| Formula | Symmetry | Case | Method | Remark | Result | experiment |
|---|---|---|---|---|---|---|
| Fe5Pb | P-3m1, #164 | - | PET-OMat-S (machine-learned potential) | - | E_f 0.3 eV per atom | - |
| Mn4Zn3GaGe4 | Amm2 | - | PET-OMat-S (machine-learned potential) | without LO-TO splitting | highest phonon wavenumber at q = 0 (without LO–TO splitting) 279 1/cm | - |
| W8NbMo | P-1, #2 | (001) plane strained biaxially by -1.5% | r²SCAN | without LO-TO splitting | highest phonon wavenumber at q = 0 (without LO–TO splitting) 276 1/cm | - |
| hexagonal C40 TiSi2 | - | - | HSE06 | - | V/N 14 Å³/atom | TiSi2 (Fddd): volume 14.14 Å³/atom (diffraction) |
| rhombohedral perovskite LaCuO3 | - | uniaxially strained by +1.2% along [0001] | r2SCAN+SOC | - | density of electronic states g(E) within roughly 0.2 eV on either side of the Fermi level 0.258 states/eV per atom; strain energy 1.095 meV atom⁻¹; σ (uniaxial, tension positive) 2.551 GPa | - |
| MoCuNi2 | I-4m2 | - | MACE-MPA-0 (machine-learned potential) | - | polycrystalline shear modulus in the Voigt-Reuss-Hill approximation 81.91 GPa; Young's modulus E in the Hill approximation 218.2 GPa; elastic modulus C11 271.4 GPa; elastic modulus C12 187.9 GPa; elastic modulus C13 174.3 GPa; elastic modulus C33 336.8 GPa | - |
| Zr2SnS5Se | P3m1 | at 3 GPa | HSE12s | - | calculated Eg 1.1 eV | - |
| SrGe2Br3Cl3 | Cm, #8 | - | r²SCAN | doubtful: it includes the strain energy of another functional's geometry | energy of mixing ΔE_mix (reference states: SrGe2Br6 and SrGe2Cl6, both in space group C2/m) 1.449 meV atom⁻¹ | - |
| BaZnSi2N4 | I-4, #82 | - | r²SCAN | - | E_f -0.9 eV per atom | - |
| Nb5Cu | Cmmm | - | PET-OMat-S (machine-learned potential) | - | E_f 0.1 eV per atom | - |
| RbAg2AuS2 | C2/m | +1.6% biaxial strain in the (010) plane | PBEsol | - | calculated Eg (direct) 1.901 eV | - |
| ordered SrAl0.5In1.5 | Cm, #8 | - | HSE06 | doubtful: it includes the strain energy of another functional's geometry | E_f -0.5 eV per atom | - |
| ordered CsLi2As0.5Sb0.5 | Pmm2, #25 | - | PBEsol | - | E_f -0.6 eV per atom | - |
| YHfZr2 | P4/mmm, #123 | - | HSE06 | without LO-TO splitting | highest phonon wavenumber at q = 0 (without LO–TO splitting) 151 1/cm | - |
| Li2CrO2 | P-3m1 | - | r2SCAN+SOC | not the ground state | calculated Eg 0.0 eV | - |
| AgCdAsS4 | I-4, #82 | in the AgZnAsS4 lattice | r²SCAN | without LO-TO splitting | highest phonon wavenumber at q = 0 (without LO–TO splitting) 398 1/cm | - |